Calculated properties

In experiments on In2Te5 (C2/c), the volume is 35.19 Å³/atom (diffraction). With r²SCAN+D3(BJ), we obtain for In<sub>2</sub>Te<sub>5</sub> (space group C2/m) a volume of 35 Å³ per atom. Calculations on a Fe<sub>5</sub>GaAl<sub>4</sub>(110) slab (space group P4/mmm) (film 4.0 angstroms in thickness) with hybrid DFT (HSE06) yield a computed band gap of 0.0 eV. With SevenNet-0 (machine-learned potential), we obtain for MgLa<sub>2</sub>NbO<sub>6</sub> (space group R-3) a lowest optical phonon at the zone centre (negative if imaginary) of -25.67 cm⁻¹. With DFT-PBEsol, we obtain for Pt incorporated on the Ni sublattice (PtNi) in Li<sub>2</sub>NiO<sub>6</sub>I (space group R3) (site fraction 1/4) (remark: doubtful) a substitution energy of 0.0 eV. Calculations on a Pt<sub>5</sub>Zn(101) slab (space group P4/mmm) (film 10.7 angstroms in thickness) with DFT-PBEsol yield a surface energy of 2.0 J/m². Experimentally, CoFe0.5Al0.5 (Pm-3m) has an ordered moment of 2.68 μB (film, 10 nm, for Fe, 300 K, XMCD sum rules). With MVS, we obtain for Co2FeAl (space group Fm-3m) a density of states within about 0.4 eV of the Fermi level of 0.493 states/eV per atom, a spin polarisation near the Fermi level of -30.47 % and a largest spin moment on one atom of 2.983 μB. With rVV10, we obtain for a neutral missing Sn atom (VSn) (site 3 of 5) in CdSn<sub>7</sub>O<sub>8</sub> (space group Amm2) (supercell size: 32 atoms, reference: pure elements) a formation energy of 2.7 eV. With hybrid DFT (HSE06), we obtain for Ce incorporated on the Ti sublattice (CeTi) in ε-Ti<sub>2</sub>N (x_Ce = 6.25%) a density of states within about 0.4 eV of the Fermi level of 0.399 states/eV per atom. With DFT-PBEsol, we obtain for neutral N at an interstitial site (N<sub>i</sub>) in Pd<sub>3</sub>Ag (space group Cmmm) (periodic cell with 32 atoms) a density of states within about 0.4 eV of the Fermi level of 0.951 states/eV per atom. With DFT-PBEsol, we obtain for Zr<sub>2</sub>Si<sub>2</sub>TeSe (space group P4mm) a bulk modulus of 91 GPa. Calculations on Be<sub>4</sub>CdTe<sub>5</sub> (space group I-4m2) with HISS+SOC yield a computed smallest direct gap of 2.440 eV. With DFT-PBEsol, we obtain for a TaWGe<sub>2</sub>Si<sub>2</sub>(110) slab (space group P4/mmm) (film 4.6 angstroms in thickness) a work function of 4.5 eV. With SevenNet-l3i5 (machine-learned potential), we obtain for Br incorporated on the F sublattice (BrF) in SrCuSF (space group P4/nmm) (site fraction 1/8) a substitution energy of 4.6 eV. With hybrid DFT (HSE06), we obtain for a Ba<sub>2</sub>Cu<sub>6</sub>P<sub>3</sub>(10-10) slab (space group P-62m) (film 13.3 angstroms in thickness) a computed band gap of 0.0 eV. With MACE-MPA-0 (machine-learned potential), we obtain for Ca<sub>2</sub>Pd<sub>3</sub> (space group P4/mbm) a formation energy of -0.6 eV per atom. With DFT-PBEsol, we obtain for Ga substituting for Pd in Cs2PdTe2 (space group Pbam) (1 in 8) (remark: doubtful: it relaxed to a cell whose proportions differ from the given one's by over 8%) a substitution energy of 1.2 eV. With AM05, we obtain for Nb<sub>4</sub>CoP (space group P4/mcc) a density of states within about 0.4 eV of the Fermi level of 0.901 states/eV per atom. With DFT (r2SCAN), we obtain for a neutral Y vacancy (next to 4 Ge and 8 Zn) in Y2Zn3Ge (space group Fmmm) (36-atom cell, from the pure elements) a formation energy of 3.3 eV. With hybrid DFT (HSE06), we obtain for a neutral Hf vacancy (next to 6 N) in Hf3AlCN (space group P-3m1) (48-atom cell) a density of states within about 0.4 eV of the Fermi level of 0.269 states/eV per atom. Calculations on Pt<sub>7</sub>Ag<sub>6</sub> (space group R-3m) with mBEEF (remark: doubtful: it includes the strain energy of another functional's geometry) yield a formation energy of 0.0 eV per atom. With optB88-vdW, we obtain for I incorporated on the Se sublattice (ISe) in Co<sub>3</sub>Sn<sub>2</sub>Se<sub>2</sub> (space group R-3m) (site fraction 1/8) (remark: doubtful: the smearing may have much effect on the result) a net spin moment of the cell of 4.052 μB and a largest spin moment on one atom of 0.398 μB. With optB86b-vdW, we obtain for Ru incorporated on the In sublattice (RuIn) in Cu3Au-type Ni<sub>3</sub>In (x_Ru = 25%) a density of states within about 0.4 eV of the Fermi level of 1.175 states/eV per atom, a spin polarisation near the Fermi level of -8.42 %, a net spin moment of the cell of 2.64 μB and a largest spin moment on one atom of 0.746 μB. Calculations on an Ag<sub>4</sub>Al<sub>3</sub>(010) slab (space group Cm) (film 7.4 angstroms in thickness) with DFT (r2SCAN) yield a work function of 4.1 eV. With DD-RSH-CAM, we obtain for a neutral Ca-on-Sr antisite in Sr2CaSbBr3 (space group P4/mmm) (28-atom cell) a computed widest gap near the Fermi level of 2.923 eV and a computed gap between filled and empty levels of 2.923 eV. With HISS, we obtain for a GeSi<sub>3</sub>C(11-20) slab (space group R-3m) (film 5.4 angstroms in thickness) a density of states within about 0.2 eV of the Fermi level of 0.168 states/eV per atom. With DFT-PBEsol, we obtain for Re incorporated on the Zn sublattice (ReZn) (site 1 of 3) in 6H-ZnS (site fraction 1/18) (remark: doubtful: the moment doesn't fit the electron count, so bands are partly filled on this k-mesh) a net spin moment of the cell of 0.623 μB and a largest spin moment on one atom of 0.323 μB. With DFT (r2SCAN), we obtain for the (10-10) surface of CaAg2Ga (space group R-3m) (6.5 Å film) a density of states within about 0.2 eV of the Fermi level of 0.471 states/eV per atom. With BLYP, we obtain for a neutral missing Ta atom (VTa) in TaRhCu<sub>2</sub> (space group I-4m2) (supercell size: 36 atoms, reference: pure elements) (remark: doubtful: it includes the strain energy of another functional's geometry) a formation energy of 0.4 eV. With DFT (LDA), we obtain for N incorporated on the S sublattice (NS) (site 1 of 6) in Hg<sub>2</sub>Zn<sub>5</sub>S<sub>6</sub>Se (space group Cm) (x_N = 16.7%) (remark: doubtful) a net spin moment of the cell of 0.173 μB and a largest spin moment on one atom of 0.086 μB. Calculations on ThRh<sub>2</sub>B<sub>2</sub>C (space group I4/mmm) with DFT (r2SCAN) yield a density of states within about 0.2 eV of the Fermi level of 0.176 states/eV per atom. With MACE-MPA-0 (machine-learned potential), we obtain for ScBiGa4Al2N8 (space group Pm) a bulk modulus of 137 GPa. With DFT-PBEsol, we obtain for Ba2Ag2ZnO2Se2 (space group I4/mmm) a volume of 19 Å³ per atom.